Computed values

crystal; space group; case; experimental value; functional; remark; result
HfPb₆O₈; Fm3̄m; -; -; r2SCAN+rVV10; -; theoretical lowest direct band-gap energy E_dir 0.422 eV
GaAl3BAs5; R3m; -; -; r2SCAN; without LO-TO splitting; highest Γ-point phonon frequency 641 cm⁻¹
Na₆H₄IBr; C2/m; -; -; r2SCAN; -; "lowest q = 0 optical phonon frequency ν_opt (minus sign if imaginary) 53.38 cm⁻¹; mean clamped-ion dielectric constant 3.015; directionally averaged long-wavelength refractive index 1.736"
SiO2; P-3m1; -; SiO2 (P42/mnm): optical gap 8.75 eV (single crystal, 290 K, optical absorption threshold); HSE06+D3(BJ); -; theoretical lowest direct band-gap energy E_dir 8.905 eV
CaFe2HfO6; R3; -; -; PBEsol+DMFT; not the ground state; "largest screened d-shell local moment in the paramagnetic phase 4.704 μB; largest unscreened (instantaneous) d-shell local moment 4.731 μB"
ordered YSc₀.₅In₀.₅N₂; P4mm; biaxially strained by +1% in the (001) plane; -; PET-MAD-S 1.6 (machine-learned potential); -; volume per atom 13.6 Å^3/atom
La₂Si₂O₇; C2/m; -; -; HSE06; doubtful; directional harmonic mean hole mass ⟨1/mh*⟩⁻¹ 2.166 mₑ
CuLiSi₄P₆; Cm; -; -; PBEsol; -; "speed of sound (shear waves, polycrystal) 3.973 km/s; Debye temperature from elastic wave velocities 501.7 K"
Sn2Bi2STe4; R3m; -; -; rVV10; -; "elastic tensor component C13 21.75 GPa; elastic tensor component C33 39.79 GPa; elastic tensor component C44 8.15 GPa; Poisson's ratio from the Hill-averaged bulk and shear moduli 0.339"
Mn₂W; Fd3̄m; -; -; optB86b-vdW; -; E_form -0.11 eV/atom
Sr3Ag2Sn2P4; P-3m1; -; -; PET-OMat-S (machine-learned potential); -; lowest q = 0 optical phonon frequency ν_opt (minus sign if imaginary) 45.73 cm⁻¹
ordered Sn₀.₁₂₅Ge₀.₆₂₅Si₀.₂₅; Cmm2; biaxially strained by +1.5% in the (001) plane; -; PBEsol; without LO-TO splitting; highest Γ-point phonon frequency 366 cm⁻¹